Computed values

CoAgAl2 (space group No. 123) / GGA-PBEsol / V/N 14 A^3/atom
InGa2Al3As6 (space group No. 6) / GGA-PBEsol / lowest zone-centre optic mode frequency (negative when imaginary) 44.72 cm⁻¹
VPtNi (space group Imm2), -3.6% biaxial strain in the (010) plane / rSCAN / calculated VBM–CBM gap 0.0 eV
CoNiSnSi (space group No. 99), -1.5% isotropic strain within the (001) plane / PBEsol+SOC / average band velocity magnitude at EF 3.559 10⁵ m/s
goethite (HFeO2) (space group Pnma), spins alternating (010) planes / WC / maximum atom-resolved spin moment 3.704 μ_B; vs experimental value: HFeO2 (Pnma): ordered moment = 3.8 μB (powder, for Fe, quoted from Bocquet and Kennedy)
Ge4SSe3 (space group No. 6), +1% isotropic strain within the (001) plane / rev-vdW-DF2 / E_strain 1.192 meV atom⁻¹ / average in-plane normal stress (+ tensile, − compressive) 0.922 GPa
Pd5Si6 (space group No. 15), at 6 GPa / RPBE / near-Fermi-level density of states (DOS, window half-width ≈ 0.4 eV) 0.299 states/eV per atom
WMoO6 (space group No. 123), at 7.5 GPa / GGA-PBE / near-Fermi-level density of states (DOS, window half-width ≈ 0.2 eV) 0.068 states/eV per atom